{"compound": "SrLaIr2Ga2(11-20) surface", "space_group": "P-3m1, #164", "system": "4.3 Å thin film", "method": "r²SCAN", "average nearest-neighbor distance [Å]": 2.643, "slab thickness between the outermost nuclei [Å]": 3.108, "shortest interatomic distance [Å]": 2.436}
{"compound": "Pt3Cu4", "space_group": "R3", "system": "Ni substituting for Cu (site 1 of 2), 1 in 16", "method": "PBEsol+DMFT", "max. long-lived d moment (PM state) [Bohr magnetons]": 0.310, "largest equal-time local magnetic moment of any d shell [Bohr magnetons]": 1.038}
{"compound": "CoPt2Ni(110) surface", "space_group": "P4/mmm, #123", "system": "3.8 Å thin film", "method": "rVV10+SOC", "net magnetic moment μ [μB/atom]": 0.86}
{"compound": "tin disulfide (SnS2)", "space_group": "R-3m, #166", "system": "substitutional Te impurity at the Sn site (site 2 of 2), sublattice concentration 1/12", "method": "HSE", "calculated max. energy gap near E_F [eV]": 1.216, "calculated electronic gap between occupied and empty levels [eV]": 1.216, "experiment": "undoped SnS2 (P-3m1): band gap 2.28 eV (single crystal, XPS and inverse photoemission)"}
{"compound": "SnGe2SiTe5S3", "space_group": "P1", "method": "SCAN+rVV10", "electron effective mass m* [m_0]": 0.55}
{"compound": "RuCo2Ni3Al6", "space_group": "I4mm, #107", "method": "rev-vdW-DF2", "DOS near E_F (about ±0.4 eV) [states/eV per atom]": 0.526, "spin polarisation in the vicinity of the Fermi level [%]": -0.14, "maximum local spin moment [Bohr magnetons]": 0.072}
{"compound": "CoPt5(10-10) surface", "space_group": "P-62m, #189", "system": "8.2 Å thin film", "method": "WC", "work function Φ [eV]": 5.24}
{"compound": "TlCu2InCl6", "space_group": "R-3", "system": "Ge substituting for In, 1 in 4", "method": "r²SCAN", "substitution energy E_sub [eV]": 2.06}
{"compound": "Pb4S7O", "space_group": "R3", "method": "MS2", "remark": "doubtful: it includes the strain energy of another functional's geometry", "mixing energy relative to PbO2 and PbS2 in the Pa-3 structure [meV per atom]": 109.7}
{"compound": "TiMnCoGe", "space_group": "F-43m", "system": "neutral Co-on-Ge antisite, 32-atom cell", "method": "r²SCAN", "remark": "doubtful", "calculated electronic gap between occupied and empty levels [eV]": 0.109}
{"compound": "Cs2AsBr5", "space_group": "I4mm, #107", "system": "neutral missing Br atom (site 1 of 2), 32-site supercell, all Δμ = 0 relative to the elemental phases", "method": "LDA", "remark": "doubtful: it includes the strain energy of another functional's geometry", "defect formation enthalpy ΔH_f [eV]": 2.19}
{"compound": "TiPdSi", "space_group": "Pnma, #62", "system": "substitutional Mg impurity at the Ti site, sublattice concentration 1/8", "method": "r²SCAN", "a-axis length [Å]": 6.331, "lattice parameter b [Å]": 3.801, "unit-cell parameter c [Å]": 7.414, "⟨d⟩ from the doped site to its 15 NNs [Å]": 2.972, "change in average atomic volume [%]": 0.932}
{"compound": "SmPdZn", "space_group": "P-62m, #189", "method": "GGA-PBEsol", "net magnetic moment μ [μB/atom]": 1.98}
{"compound": "Cs3Cl2Br", "space_group": "P-3m1, #164", "method": "PBEsol+D3(BJ)", "remark": "doubtful: it includes the strain energy of another functional's geometry", "ΔE_f [eV/atom]": -2.10}
{"compound": "InAlTe3", "space_group": "R3m, #160", "system": "substitutional Ga impurity at the Al site, sublattice concentration 1/7", "method": "r²SCAN+rVV10", "a-axis length [Å]": 4.167, "unit-cell parameter c [Å]": 30.64, "change in average atomic volume [%]": 5.670}
{"compound": "Ba2AlTe4", "space_group": "P21/m, #11", "system": "neutral missing Ba atom (8-fold site), 28-site supercell, all Δμ = 0 relative to the elemental phases", "method": "GGA-PBEsol", "remark": "doubtful: the k-mesh, or the interpolation on it, may be too coarse", "defect formation enthalpy ΔH_f [eV]": 5.36}
{"compound": "UAu2Al2", "space_group": "Cmme, #67", "system": "neutral Al-on-U antisite defect, calculated in a cell of 30 atoms", "method": "MS1", "remark": "not the ground state", "DOS near E_F (about ±0.4 eV) [states/eV per atom]": 0.800, "spin polarisation in the vicinity of the Fermi level [%]": 42.72, "net spin magnetization integrated over the cell [Bohr magnetons]": 13.97, "maximum local spin moment [Bohr magnetons]": 2.562}
{"compound": "Bi3Se4", "space_group": "R-3m, #166", "method": "r²SCAN+SOC", "DOS near E_F (about ±0.4 eV) [states/eV per atom]": 0.325}
{"compound": "rock-salt YSb", "space_group": "Fm-3m", "method": "PET-OMat-S (machine-learned potential)", "arithmetic mean of the Voigt and Reuss shear moduli [GPa]": 31.20, "VRH-averaged elastic modulus E [GPa]": 79.73, "stiffness matrix element C11 [GPa]": 138.8, "stiffness matrix element C12 [GPa]": 20.30, "stiffness matrix element C44 [GPa]": 19.69, "Poisson's ratio (Voigt–Reuss–Hill average)": 0.278}
{"compound": "La4InTe3", "space_group": "I4/mmm, #139", "method": "MACE-MPA-0 (machine-learned potential)", "K_0 [GPa]": 48}
{"compound": "Rb2MoO2S2", "space_group": "C2/c", "method": "HSE", "a-axis length [Å]": 11.91, "lattice parameter b [Å]": 7.352, "unit-cell parameter c [Å]": 10.35}
{"compound": "Ir3Si", "space_group": "I4/mcm, #140", "system": "substitutional Ta impurity at the Ir site (13-fold site), sublattice concentration 1/24", "method": "r²SCAN+SOC", "remark": "doubtful: it includes the strain energy of another functional's geometry", "substitution energy E_sub [eV]": -1.23}
{"compound": "Mo3C2Si", "space_group": "P63/mmc, #194", "system": "substitutional W impurity at the Mo site (6-fold site), sublattice concentration 1/24", "method": "r²SCAN", "remark": "doubtful: the cells may differ in a second way, such as a distortion that only some of them made, so their differences needn't come from the stated change", "DOS near E_F (about ±0.4 eV) [states/eV per atom]": 0.625}
{"compound": "LaFeCN", "space_group": "P4/nmm, #129", "system": "substitutional Mn impurity at the Fe site, sublattice concentration 1/8", "method": "r²SCAN", "DOS near E_F (about ±0.4 eV) [states/eV per atom]": 0.313, "spin polarisation in the vicinity of the Fermi level [%]": 27.71, "net spin magnetization integrated over the cell [Bohr magnetons]": 13.9, "maximum local spin moment [Bohr magnetons]": 2.125}